{"formula": "GdCr3(BO3)4 (gadolinium chromium borate)", "sg": "No. 155", "xc": "r2SCAN+U", "enthalpy of formation [eV per atom]": -2.75}
{"formula": "Au1 F12 Sb2", "sg": "No. 2", "xc": "r2SCAN+rVV10", "enthalpy of formation [eV per atom]": -2.17}
{"formula": "moganite (SiO2)", "sg": "C2/c", "measured": "SiO2 (alpha, P3121): formation enthalpy = -910.94 kJ/mol (298 K)", "xc": "r2SCAN meta-GGA", "enthalpy of formation [eV per atom]": -3.02}
{"formula": "La2SF4", "sg": "R-3m", "xc": "r2SCAN meta-GGA", "enthalpy of formation [eV per atom]": -4.06}
{"formula": "C1 Sc5", "sg": "No. 166", "xc": "r2SCAN meta-GGA", "enthalpy of formation [eV per atom]": -0.25}
{"formula": "Ba6 O18 W3 Y2", "sg": "No. 166", "xc": "r2SCAN meta-GGA", "enthalpy of formation [eV per atom]": -3.13}
{"formula": "Zn2Ga2O5", "sg": "R3m", "xc": "r2SCAN meta-GGA", "enthalpy of formation [eV per atom]": -1.84}
{"formula": "marcasite-type RuTe2", "sg": "Pnnm", "measured": "RuTe2 (Pa-3): formation enthalpy = -121.1 kJ/mol (powder, 298.15 K, Knudsen effusion mass spectrometry at 860-1030 K)", "xc": "r2SCAN meta-GGA", "enthalpy of formation [eV per atom]": -0.40}
{"formula": "ZnSO4·H2O", "sg": "No. 15", "measured": "formation enthalpy = -310.6 kcal/mol for ZnSO4(H2O) (298 K)", "xc": "r2SCAN meta-GGA", "enthalpy of formation [eV per atom]": -1.43}
{"formula": "ScOI (scandium oxyiodide)", "sg": "No. 12", "xc": "r2SCAN+rVV10", "enthalpy of formation [eV per atom]": -2.84}
{"formula": "ordered Hg0.5Zn0.5Se0.5S0.5", "sg": "No. 160", "xc": "r2SCAN+rVV10", "enthalpy of formation [eV per atom]": -0.53}
{"formula": "Ca2 O8 Pd3", "sg": "No. 166", "xc": "r2SCAN meta-GGA", "enthalpy of formation [eV per atom]": -1.43}